Crystal & Space group & Method & Result & measured \\
\hline
Heusler Ru2HfSn & Fm-3m & PBE+D3 & a-axis lattice constant 6.388 Å & - \\
L12 ThRh3 & - & vdW-DF3-opt2 & a-axis lattice constant 4.102 Å & a = 4.139 Å (diffraction) \\
Gd(NO3)(OH)2 & P21 & vdW-DF-cx & a-axis lattice constant 6.300 Å; b-axis lattice constant 3.708 Å; c lattice constant 7.734 Å; β 96.23 ° & - \\
lacunar spinel GaV4S8 & F-43m & B3LYP & a-axis lattice constant 10.046 Å & a = 9.665 Å (295 K, synchrotron powder X-ray diffraction) \\
tetragonal TlInTe2 & I4/mcm & PBE & a-axis lattice constant 8.711 Å; c lattice constant 7.314 Å & a = 8.48, c = 7.189 Å (tetragonal TlSe-type (B37), powder, X-ray diffraction) \\
NdB4 & P4/mbm & r2SCAN+D4 & a-axis lattice constant 7.219 Å; c lattice constant 4.107 Å & a = 7.217, c = 4.102 Å (tetragonal) \\
NaSmP2S6 & P21/c & r2SCANh & a-axis lattice constant 11.717 Å; b-axis lattice constant 7.349 Å; c lattice constant 11.117 Å; β 111.63 ° & - \\
NaCl-type KI & - & MS2 & a-axis lattice constant 7.087 Å & a = 7.052 Å (NaCl structure, x-ray diffraction) \\